Compound  Symmetry  System  observed  Functional  Result
monoclinic B4 Be2 Zr3  C2/m, No. 12  -  -  DFT (r2SCAN)  average interband dielectric loss factor ε″ over the 800–2500 nm band 22
Nb2MoO8  P1  -  -  DFT (r2SCAN)  bandgap pressure coefficient α_P -16.5 meV/GPa; calculated bandgap volume deformation potential α_V 2.22 eV; bulk modulus 135 GPa
SrFeSn(PO4)3  R-3  -  volume 12.94 Å³/atom (diffraction)  r2SCAN+U  mean atomic volume 13 A^3/atom
orthorhombic Al2 Ba1 Mg1 Si1  Imm2, No. 44  -  -  DFT (r2SCAN)  shear elastic modulus 39.6 GPa; modulus of elasticity 95.3 GPa; transverse contraction ratio 0.20; ρ 3.42 g/cm^3; bulk modulus 52.9 GPa; A^U 0.20
monoclinic La6 N1 P2 Te3  C2/m, No. 12  -  -  r2SCAN+rVV10  mean Bader effective charge Q_B of La 1.58 e; mean Bader effective charge Q_B of P -1.86 e; mean Bader effective charge Q_B of N -1.88 e; mean Bader effective charge Q_B of Te -1.30 e
rhombohedral Np1 O12 Sc6  R-3, No. 148  -  -  DFT (r2SCAN)  net spin moment 0.1 μB per atom
hexagonal Br12 Ca3 In5  P-62m, No. 189  -  -  r2SCAN+rVV10  ratio of absorption cross-section to particle volume for a small sphere suspended in water at wavelengths of 400 to 700 nm 1.7 μm²/μm³; ratio of absorption cross-section to particle volume for a small sphere suspended in water at wavelengths of 700 to 1350 nm 1.2 μm²/μm³
orthorhombic Ge1 Nb2 Ru5  Pbam, No. 55  99Ru nuclear gamma resonance (NGR) spectrum  -  DFT (r2SCAN)  site-averaged isomer shift δ_IS (rel. to Ru metal) -0.14 mm/s
tetragonal Ag2 Au5 Mn1  I4/mmm, No. 139  -  -  DFT (r2SCAN)  mean atomic volume 17 A^3/atom
rhombohedral Cd1 Mg2 O6 Os1  R3, No. 146  -  -  DFT (r2SCAN)  net spin moment 0.2 μB per atom
triclinic Lu3 O24 Y13  P1, No. 1  -  -  DFT (r2SCAN)  average Bader volume of Lu 12.4 Å³; average Bader volume of Y 12.9 Å³; average Bader volume of O 16.0 Å³
tetragonal Au1 Ru4 Ti5  P4/mmm, No. 123  -  -  DFT (r2SCAN)  Ti 3d orbital occupancy per atom 2.8; band center ε_3d − E_F of occupied Ti states -2.56 eV; Ru 4d orbital occupancy per atom 7.4; band center ε_4d − E_F of occupied Ru states -3.05 eV; Au 5d orbital occupancy per atom 9.6; band center ε_5d − E_F of occupied Au states -5.25 eV
Li2USe3  Cmmm  -  -  hybrid DFT (HSE06)  calculated band-gap energy 2.4 eV
trigonal Fr1 Mo3 O8  P-3m1, No. 164  -  -  r2SCAN+U  hole effective mass m_h* in the (001) plane 1.9 m_e
tetragonal Rh2 Sc1 Ti1  P4/mmm, No. 123  -  -  DFT (r2SCAN)  plasma frequency 5.15 eV; rms band velocity at the Fermi level 4.15 ×10⁵ m/s; bulk resistivity × electron mean free path 8.29 ×10⁻¹⁶ Ω m²; minimum plasma energy ħω_p 4.26 eV; largest principal value of ω_p 5.54 eV; product of resistivity and electron mean free path along the most favourable axis 7.13 ×10⁻¹⁶ Ω m²
La2Ir4InSb3  P-4m2  -  -  DFT (r2SCAN)  ratio of absorption cross-section to particle volume for a small sphere suspended in water at wavelengths of 400 to 700 nm 15 μm²/μm³; ratio of absorption cross-section to particle volume for a small sphere suspended in water at wavelengths of 700 to 1350 nm 7.1 μm²/μm³
tetragonal Ba1 Ga1 Ge2 Zn1  I-4m2, No. 119  -  -  DFT (r2SCAN)  elastic tensor component C11 85.0 GPa; elastic tensor component C12 47.7 GPa; elastic tensor component C13 36.9 GPa; elastic tensor component C33 84.9 GPa; elastic tensor component C44 42.7 GPa; elastic tensor component C66 35.1 GPa
Y2NiPdO6  P21/c  -  -  r2SCAN+U  O 2p orbital occupancy per atom 5.0; oxygen 2p band centre (filled states only, valence band top at zero) -2.75 eV
CoGaAlS4  P4122  -  -  DFT (r2SCAN)  maximum local spin magnetic moment μ_spin within a sphere 2.42 Bohr magnetons; energy by which the best altermagnetic configuration is favored over the best non-altermagnetic one -10 meV per magnetic atom
tetragonal Ag1 Pd7 Sb2  I4/mmm, No. 139  -  -  DFT (r2SCAN)  L* 80; CIE 1976 a* coordinate 1; CIELAB b* (+ yellow, − blue) 4; metric chroma C*_ab 4
MnRu3Al2  Cmmm  -  -  DFT (r2SCAN)  d ln M/d ln V 1.65; bulk modulus 215 GPa
orthorhombic N2 U1 V1  Pnma, No. 62  -  -  DFT (r2SCAN)  heat of formation -1.5 eV/atom
cubic La1 P1 Rh1  P2_13, No. 198  -  -  DFT (r2SCAN)  plasma frequency 1.59 eV; rms band velocity at the Fermi level 2.13 ×10⁵ m/s; bulk resistivity × electron mean free path 46.1 ×10⁻¹⁶ Ω m²
rhombohedral Cs2 O12 Os1 U3  R-3m, No. 166  -  -  DFT (r2SCAN)  minimum osmium–oxygen bond distance d_min 1.94 Å; minimum uranium–oxygen bond distance d_min 2.07 Å; minimum cesium–oxygen bond distance d_min 3.36 Å